formula  symmetry  case  theory  remark  result  experiment
NaCl-type strontium oxide  -  3 GPa  DFT-PBEsol  -  mean atomic volume 16.4 Å³ per atom  SrO (Fm-3m) at ambient pressure: volume 17.01 Å³/atom (diffraction)
InGaAlN3  P3m1  -1.6% biaxial strain in the (0001) plane  PBEsol on HSE06 bands + spin-orbit coupling  -  mean mobility of electrons over crystal directions at 300 K 1026 cm²/Vs; directionally averaged electron mobility in the plane of the applied strain at T = 300 K 892.8 cm²/Vs; electron mobility μ⊥ (perpendicular to the strained plane, T = 300 K) 1291 cm²/Vs; hole mobility μh at 300 K (averaged over directions) 25.64 cm²/Vs; μh (strain-plane average, 300 K) 37.41 cm²/Vs; out-of-plane hole mobility at 300 K (normal to the strain plane) 2.081 cm²/Vs  -
BaCu2Se2  I4/mmm, No. 139  -1% (001) biaxial strain  DFT-PBE  doubtful  hole effective mass (harmonic mean over directions) 0.258 mₑ  -
TiAgGa2  P3m1, No. 156  keeping the TiAgAl2 lattice  optB88-vdW  -  calculated band gap 0.00 eV  -
ordered Cd0.5Zn0.5Se0.5Te0.5  P3m1, No. 156  -  PET-OMAD-S (machine-learned potential)  -  single-crystal elastic constant C44 15.48 GPa; Hill-averaged Poisson ratio 0.335; polycrystalline P-wave velocity 3.533 km/s; polycrystalline shear wave velocity 1.761 km/s; Debye temperature (elastic) 193.5 K  -
silver  Fm-3m, No. 225  -  optB86b-vdW  -  average band velocity magnitude at EF 14.10 10⁵ m/s  -
Ag2AlGaTe4  I-4  -  PBE+D3  -  mean atomic volume 30.9 Å³ per atom  -
loellingite iron diarsenide  -  20 GPa  DFT-PBEsol  -  maximum first-shell bond length around iron 2.286 Å; relative change in volume ΔV/V0 -9.519 %  -